{"formula": "trigonal GaBPSb", "sg": "P3m1", "case": "+1.5% biaxial strain in the (0001) plane", "xc": "MACE-MPA-0+D3(BJ) (machine-learned potential)", "elastic strain energy [meV/atom]": 5.417, "average of the two in-plane principal stresses (tension taken as positive) [GPa]": 2.906}
{"formula": "tetragonal BAl2As3", "sg": "I-4m2", "xc": "DFT-PBE", "theoretical minimum direct band gap [eV]": 0.837}
{"formula": "hexagonal VAs (vanadium monoarsenide)", "sg": "P6_3/mmc", "xc": "DFT-PBEsol", "volume [Å³/atom]": 14.6}
{"formula": "tetragonal Al3NiCoPt", "sg": "P4mm", "xc": "DFT-r2SCAN", "volume [Å³/atom]": 12.5}
{"formula": "hcp Zn", "sg": "P63/mmc", "experiment": "band gap 0 eV (a metal, no gap)", "xc": "PBE+D3", "theoretical band gap [eV]": 0.00}
{"formula": "NbV2B6", "sg": "R-3m", "xc": "PET-OMAD-S (machine-learned potential)", "vt (polycrystal) [km s⁻¹]": 5.880, "Debye characteristic temperature from elastic data [K]": 956.5}
{"formula": "vacancy-ordered double perovskite Cs2SnCl6", "sg": "Fm-3m", "case": "-0.5% biaxial strain in the (001) plane", "experiment": "unstrained Cs2SnCl6 (Fm-3m): volume 30.78 Å³/atom (diffraction)", "xc": "DFT-PBEsol", "volume [Å³/atom]": 30.6}
{"formula": "rhombohedral In2ScYN4", "sg": "R3m", "xc": "DFT-PBEsol", "electron band mass [mₑ]": 0.38}
{"formula": "Al", "sg": "I41/amd", "experiment": "Al (phase not stated): density 2.7 g/cm³ (293 K, cubic)", "xc": "DFT-PBEsol", "mass per unit volume [g/cm^3]": 2.389, "avg. NN distance rNN [angstrom]": 2.710, "lattice parameter a [angstrom]": 5.246, "lattice constant c [angstrom]": 2.726, "average Al-site bond length (6 nearest neighbors) [angstrom]": 2.715}
{"formula": "C15 Zn2Hf", "sg": "Fd-3m", "xc": "DFT-r2SCAN", "electron-phonon coupling constant λ": 0.712, "300 K electron mean free path [nm]": 2.129}
{"formula": "InGa2AlAs4", "sg": "P-42m", "xc": "PET-OMAD-S (machine-learned potential)", "polycrystalline shear modulus in the Voigt-Reuss-Hill approximation [GPa]": 32.28, "E_VRH [GPa]": 82.24, "C11 [GPa]": 88.06, "C12 [GPa]": 45.87, "C13 [GPa]": 46.95, "C33 [GPa]": 90.32}
{"formula": "zinc-blende aluminum monophosphide", "sg": "F-43m", "xc": "DFT (LDA)", "electron band mass [mₑ]": 0.31}
{"formula": "LiBaAs", "sg": "P-6m2", "xc": "DFT-r2SCAN", "theoretical band gap [eV]": 1.00}
{"formula": "tetragonal RbN3 (rubidium azide)", "sg": "P4/mmm", "case": "+3% biaxial strain in the (100) plane", "xc": "r2SCAN+D3(BJ)", "volume [Å³/atom]": 19.9}
{"formula": "β-trilithium nitride", "sg": "P6_3/mmc", "case": "+3% uniaxial strain along [1-100]", "experiment": "unstrained Li3N (P6/mmm): volume 11.36 Å³/atom (diffraction)", "xc": "DFT-PBEsol", "volume [Å³/atom]": 8.6}
{"formula": "trigonal GaBNP", "sg": "P3m1", "xc": "DFT-r2SCAN", "volume [Å³/atom]": 11.8}